{"compound": "tetragonal NbRuCoAl", "space_group": "P4mm, no. 99", "system": "(001)-plane biaxial strain: -0.8%", "method": "LDA", "DOS within ~0.2 eV of E_F [states/eV per atom]": 0.752, "mean magnitude of the group velocity on the Fermi surface [10⁵ m/s]": 2.856}
{"compound": "cubic HfGe", "space_group": "Fm-3m, no. 225", "method": "PBEsol", "cell volume per atom [Å³/atom]": 19.3}
{"compound": "trigonal Ni2In3", "space_group": "P-3m1, no. 164", "system": "at 3 GPa", "method": "PBEsol", "calculated electronic band gap [eV]": 0.00}
{"compound": "zinc-blende indium(III) phosphide", "space_group": "F-43m, no. 216", "system": "-2% axial strain in the [110] direction", "experiment": "InP (F-43m): highest zone-centre phonon = 304 cm⁻¹ (at room temperature, by Raman scattering, on a single crystal)", "method": "PET-OMat-S (machine-learned potential)", "remark": "without LO-TO splitting", "maximum zone-center phonon frequency (no LO-TO splitting) [1/cm]": 289}
{"compound": "fcc palladium", "experiment": "shear modulus = 50 GPa (fcc, 298 K, annealed), Young's modulus = 115 GPa, C11 = 227.1 GPa (single crystal, 300 K), C12 = 171 GPa (fcc, single crystal)", "method": "PBEsol", "DOS within ~0.2 eV of E_F [states/eV per atom]": 2.116, "mean magnitude of the group velocity on the Fermi surface [10⁵ m/s]": 2.981, "Hill shear modulus [GPa]": 53.82, "VRH Young's modulus [GPa]": 148.5, "c11 [GPa]": 246.8, "c12 [GPa]": 184.0}
{"compound": "tetragonal KNaNiF4", "space_group": "I4mm, no. 107", "method": "PBE+U", "calculated electronic band gap [eV]": 4.91}
{"compound": "cubic Ba2ZrSnO6", "space_group": "Fm-3m, no. 225", "system": "with the lattice vectors of Sr2ZrSnO6", "method": "PBEsol", "average nearest-neighbor distance [Å]": 2.214, "mean distance between the barium site and the 12 closest atoms [Å]": 2.897}
{"compound": "GaInAsSb", "space_group": "Pmm2", "method": "PBEsol", "Hill shear modulus [GPa]": 27.60, "VRH Young's modulus [GPa]": 70.52}
{"compound": "NaTl-type lithium aluminide", "method": "PBE", "DOS within ~0.2 eV of E_F [states/eV per atom]": 0.187, "mean magnitude of the group velocity on the Fermi surface [10⁵ m/s]": 5.497}
{"compound": "ScFeCl6", "system": "sheet", "method": "PW91", "remark": "doubtful", "hole effective mass (harmonic mean over directions) [m_0]": 4.163}
{"compound": "cubic cadmium pyroantimonate (Cd2Sb2O7)", "space_group": "Fd-3m, no. 227", "method": "PBE+D3", "remark": "doubtful: it includes the strain energy of another functional's geometry", "formation enthalpy [eV per atom]": -1.14}
{"compound": "wurtzite indium(III) antimonide", "experiment": "InSb (F-43m): volume = 34.12 Å³/atom (diffraction)", "method": "PBE", "cell volume per atom [Å³/atom]": 36.2}
{"compound": "Mg2CdPI2Cl", "space_group": "P4/mmm", "system": "+1% uniaxial strain along [001]", "method": "PBE", "average transverse strain [%]": -0.187}
{"compound": "rhombohedral CoNiTi2O6", "space_group": "R3, no. 146", "system": "+3.6% axial strain in the [0001] direction", "method": "r²SCAN", "remark": "not the ground state", "cell volume per atom [Å³/atom]": 10.3}
{"compound": "AlSb", "space_group": "F-43m", "system": "at 1.5 GPa", "experiment": "AlSb (F-43m) at ambient pressure: volume = 28.86 Å³/atom (diffraction)", "method": "LDA", "cell volume per atom [Å³/atom]": 28.1}
{"compound": "rhombohedral yttrium orthoaluminate (YAlO3)", "space_group": "R32, no. 155", "experiment": "YAlO3 (Pnma): longitudinal speed of sound = 8.13 km/s (at room temperature, from the elastic moduli and density); YAlO3 (perovskite structure, Pnma): transverse speed of sound = 4.57 km/s (polycrystal)", "method": "r²SCAN", "c33 [GPa]": 240.1, "c44 [GPa]": 77.92, "Poisson's ratio from the Hill-averaged bulk and shear moduli": 0.311, "polycrystalline longitudinal sound velocity [km/s]": 7.863, "speed of sound (shear waves, polycrystal) [km/s]": 4.120, "θ_D from the mean sound velocity [K]": 610.1}
{"compound": "cubic hafnium orthosilicate (HfSiO4)", "space_group": "F-43m, no. 216", "experiment": "HfSiO4 (I41/amd): volume = 10.73 Å³/atom (diffraction)", "method": "SCAN", "cell volume per atom [Å³/atom]": 22.6}
{"compound": "tetragonal BaPd2PSb", "space_group": "P4mm, no. 99", "system": "(001) plane strained biaxially by +2%, remaining dimensions unchanged", "method": "PBE", "average nearest-neighbor distance [Å]": 2.720, "distance from antimony to the closest atom in its first coordination shell [Å]": 2.676, "longest center-to-vertex distance in the Sb coordination polyhedron [Å]": 2.781}
{"compound": "cubic titania (TiO2)", "space_group": "Fd-3m, no. 227", "system": "(001)-plane biaxial strain: +2.25%", "experiment": "unstrained TiO2 (anatase, I41/amd): refractive index = 2.49; unstrained TiO2 (rutile, P42/mnm): electronic permittivity = 7, size of the birefringence = 0.287 (mean value)", "method": "PBE", "relative permittivity ε_r (electronic contribution, averaged over directions)": 3.189, "static refractive index n(0) averaged over directions": 1.786, "birefringence (n_e − n_o)": -0.053}
{"compound": "Heusler TiCo2Sn", "space_group": "Fm-3m, no. 225", "method": "PBEsol", "remark": "doubtful", "DOS within ~0.2 eV of E_F [states/eV per atom]": 0.395}
{"compound": "hexagonal LaCrGe3", "space_group": "P63/mmc, no. 194", "system": "opposite spins on successive (10-10) layers", "experiment": "LaCrGe3 (hexagonal, P63/mmc): saturation moment per atom = 0.25 μB", "method": "LDA", "net magnetic moment μ [Bohr magnetons per atom]": 0.00}
{"compound": "tetragonal LaPd2Sb2", "space_group": "P4/nmm, no. 129", "system": "(100)-plane biaxial strain: +1%", "method": "r²SCAN", "cell volume per atom [Å³/atom]": 23.1}
{"compound": "alpha-GaPO4", "space_group": "P3121", "system": "-0.5% uniaxial strain along [11-20]", "method": "PBE", "average electron effective mass [m_0]": 0.52}
{"compound": "G-phase Ti6Ni16Ge7", "method": "LDA", "calculated electronic band gap [eV]": 0.00}
{"compound": "rhombohedral AgIn2", "space_group": "R3m, no. 160", "system": "at 0.5 GPa", "experiment": "AgIn2 (I4/mcm) at ambient pressure: volume = 22.17 Å³/atom (diffraction)", "method": "LDA", "cell volume per atom [Å³/atom]": 21.1}
{"compound": "trigonal RuIr3Ni2Si3", "space_group": "P3m1, no. 156", "method": "MACE-MPA-0 (machine-learned potential)", "formation enthalpy [eV per atom]": -0.18}
{"compound": "orthorhombic TiNbN2", "space_group": "Imma, no. 74", "system": "with the lattice vectors of ZrNbN2", "method": "PBEsol", "calculated electronic band gap [eV]": 0.00}
{"compound": "AuGa8Sb", "space_group": "C222", "method": "PBEsol", "remark": "doubtful: it includes the strain energy of another functional's geometry", "formation enthalpy [eV per atom]": -0.04}
{"compound": "hexagonal GST-147", "space_group": "P-3m1, no. 164", "system": "uniaxial [0001] strain of +1%, laterally clamped", "method": "LDA", "E_strain [meV atom⁻¹]": 0.543, "σ (uniaxial, tension positive) [GPa]": 0.577}
{"compound": "cubic MnCrGe2", "space_group": "Fm-3m, no. 225", "method": "LDA", "calculated electronic band gap [eV]": 0.00}
{"compound": "Sn2GeSi7", "space_group": "Imm2", "method": "GFN1-xTB (tight binding)", "remark": "without LO-TO splitting", "maximum zone-center phonon frequency (no LO-TO splitting) [1/cm]": 460}
{"compound": "rock-salt TiN", "space_group": "Fm-3m", "system": "at 12 GPa", "experiment": "TiN (rock-salt (B1), Fm-3m) at ambient pressure: band gap = 0 eV (a metal, no gap)", "method": "LDA", "calculated electronic band gap [eV]": 0.00}